## In2Se in I41/amd
r2SCAN+rVV10 results
volume: 24.7 Å³ per atom

## IrRb4O4 in C2/m
r2SCAN meta-GGA results
volume: 21.4 Å³ per atom

## Co8NbMg3 in P3m1
r2SCAN meta-GGA results
volume: 13.0 Å³ per atom

## ThGe2 in Cmcm
r2SCAN meta-GGA results
volume: 23.6 Å³ per atom

## PdCo2 in I4/mmm
r2SCAN meta-GGA results
volume: 12.3 Å³ per atom

## Y4PdSe3 in Cmmm
r2SCAN meta-GGA results
volume: 24.2 Å³ per atom

## Os2Zr4C in Fd-3m
r2SCAN meta-GGA results
volume: 17.3 Å³ per atom

## CaFe2Br8 in C2/m
r2SCAN+U+rVV10 results
volume: 32.4 Å³ per atom

## Cu2Cl3 in Cc
r2SCAN+U results
volume: 21.8 Å³ per atom

## Mn2TaTi in P4/mmm
r2SCAN meta-GGA results
volume: 13.7 Å³ per atom

## Ni2Y6N in P21/c
r2SCAN meta-GGA results
volume: 23.1 Å³ per atom

## KCuZrSe3 in Cmcm
r2SCAN meta-GGA results
volume: 24.3 Å³ per atom

## RhWNb2 in P4/mmm
r2SCAN meta-GGA results
volume: 16.4 Å³ per atom

## PbLaCoSbO6 in Pc
r2SCAN+U results
volume: 13.0 Å³ per atom

## Ag2AuSbSe4 in I-4
r2SCAN+rVV10 results
volume: 26.9 Å³ per atom

## Sn5Tl4Sb8Se24 in C2/m
r2SCAN+rVV10 results
volume: 27.5 Å³ per atom
observed: volume = 27.45 Å³/atom (293 K, diffraction)